Simulation summary

Cu₂₄Al₇Sn [No. 139]
functional: DFT (r2SCAN)
cell volume per atom: 12.3 Å^3/atom

Pt₄Ag₄Ga [No. 12]
functional: revTPSS
cell volume per atom: 16.2 Å^3/atom

Cs₂RaO₂ [No. 166]
functional: r2SCAN+rVV10
cell volume per atom: 28.5 Å^3/atom

SrMn₃InAl₇Te₁₆ [No. 1]
functional: hybrid DFT (HSE06)
cell volume per atom: 33.7 Å^3/atom

BeSb2 [C2/c]
functional: r2SCAN+rVV10
cell volume per atom: 25.9 Å^3/atom

Sr3SnO [P63/mmc]
functional: hybrid DFT (HSE06)
cell volume per atom: 28.0 Å^3/atom

Sn₂AsTe [No. 166]
functional: r2SCAN+rVV10
cell volume per atom: 28.8 Å^3/atom

LiCuSnS₃ [No. 9]
functional: DFT (r2SCAN)
cell volume per atom: 21.0 Å^3/atom

CsW₄Ni₂₀Cu₄Te₄ [No. 123]
functional: r2SCAN+rVV10
cell volume per atom: 15.5 Å^3/atom

B2O3 [P-6], no spin
functional: DFT (r2SCAN)
cell volume per atom: 14.3 Å^3/atom
expt.: B2O3 (P3121): volume = 9.05 Å³/atom (diffraction)

Ti₄Au₄N₃ [No. 166]
functional: DFT (r2SCAN)
cell volume per atom: 13.1 Å^3/atom

ZnScAlO₄ [No. 10]
functional: DFT (r2SCAN)
cell volume per atom: 10.8 Å^3/atom